DFT results

Silicon-site aluminum (next to 5 Ni and 4 Pt) in PtNi₃Si₂ (space group P4mm) (1 in 8) was studied in PET-OMAD-S (machine-learned potential), where its substitutional energy equals 0.18 eV.
Within MACE-MPA-0 (machine-learned potential), Ta5Mo4Co (space group P4/mmm) is found to have an E_f of -0.18 eV per atom.
NiCuTe (space group F4̄3m) was studied in BEEF-vdW, where its density of electronic states g(E) within roughly 0.4 eV on either side of the Fermi level equals 0.526 states/eV per atom.
Within PET-OMat-S (machine-learned potential), the (110) facet of TiRuCoGe (space group F4̄3m) (8.4 Å film) is found to have a surface formation energy of 1.61 J m⁻².
Within HSE, Cs2ReFBr5 (space group I4mm) (remark: not the ground state) is found to have a maximum site-projected spin moment of 1.656 Bohr magnetons.
Within HSE, the (010) facet of Ca₂Pd₂Bi (space group C2/c) (8.5 Å film) is found to have a theoretical VBM–CBM gap of 0.00 eV.
Within HSE, Sr₄Ag (space group Fdd2) (remark: doubtful: it includes the strain energy of another functional's geometry) is found to have an E_f of -0.05 eV per atom.
In experiments on MnO2 (P42/mnm), the ordered moment is 2.34 μB (for Mn). γ-MnO₂ (space group C2/m) was studied in LDA (remark: not the ground state), where its maximum site-projected spin moment equals 2.897 Bohr magnetons.